Q: What does r2SCAN+U give for Fe$_{2}$WO$_{6}$ (P4$_{2}$/mnm)?
A: The modulus of rigidity (G) is 101.3 GPa and the elastic modulus (E) is 262 GPa.

Q: What does r2SCAN+U give for CuNi$_{9}$O$_{10}$ (P$\bar{1}$)?
A: The modulus of rigidity (G) is 95 GPa and the elastic modulus (E) is 247 GPa.

Q: What does DFT (r2SCAN) give for γ-Be$_{2}$(BO$_{3}$)F?
A: The modulus of rigidity (G) is 56 GPa and the elastic modulus (E) is 147 GPa.

Q: What does DFT (r2SCAN) give for ordered Sr$_{0.2}$Ca$_{0.8}$O (R$\bar{3}$m)?
A: The modulus of rigidity (G) is 76 GPa and the elastic modulus (E) is 185 GPa.

Task: estimate the r2SCAN+rVV10 result for YI3 (R-3).
Answer: modulus of rigidity (G) 7 GPa and elastic modulus (E) 19 GPa

Q: What does DFT (r2SCAN) give for Cu2ZnSiSe3S (P1)?
A: The modulus of rigidity (G) is 33 GPa and the elastic modulus (E) is 87 GPa.

Task: estimate the DFT (r2SCAN) result for Zr3SnO8 (P-43m).
Answer: modulus of rigidity (G) 45 GPa and elastic modulus (E) 126 GPa

Task: estimate the DFT (r2SCAN) result for ω-Zr (P6/mmm) (no spin).
Answer: modulus of rigidity (G) 49.3 GPa and elastic modulus (E) 127 GPa
In the lab, Zr (P6/mmm) shows a shear modulus of 45.1 GPa (ultrasonic interferometry at 6.9-10.9 GPa) and a Young's modulus of 118.3 GPa (ultrasonic velocities).

Q: What does DFT (r2SCAN) give for yavapaiite-type BaTi(PO$_{4}$)$_{2}$?
A: The modulus of rigidity (G) is 46 GPa and the elastic modulus (E) is 113 GPa.

Q: What does DFT (r2SCAN) give for C15 HfZn2 (Fd-3m)?
A: The modulus of rigidity (G) is 76 GPa and the elastic modulus (E) is 189 GPa.

Q: What does r2SCAN+U give for Cu$_{2}$NiTeO$_{6}$ (I2$_{1}$2$_{1}$2$_{1}$)?
A: The modulus of rigidity (G) is 66 GPa and the elastic modulus (E) is 174 GPa.

Q: What does r2SCAN+rVV10 give for AgHg2AlSe4 (I-42m)?
A: The modulus of rigidity (G) is 14 GPa and the elastic modulus (E) is 39 GPa.

Task: estimate the DFT (r2SCAN) result for CoTa$_{3}$S$_{6}$ (P6$_{3}$22).
Answer: modulus of rigidity (G) 66 GPa and elastic modulus (E) 159 GPa

Q: What does DFT (r2SCAN) give for Hf$_{4}$TaOs$_{5}$ (P4/mmm)?
A: The modulus of rigidity (G) is 122 GPa and the elastic modulus (E) is 314 GPa.

Q: What does DFT (r2SCAN) give for Sc$_{4}$GeS$_{2}$ (Cmcm)?
A: The modulus of rigidity (G) is 52.2 GPa and the elastic modulus (E) is 132 GPa.

Task: estimate the DFT (r2SCAN) result for MnAl3 (I4/mmm).
Answer: modulus of rigidity (G) 73 GPa and elastic modulus (E) 168 GPa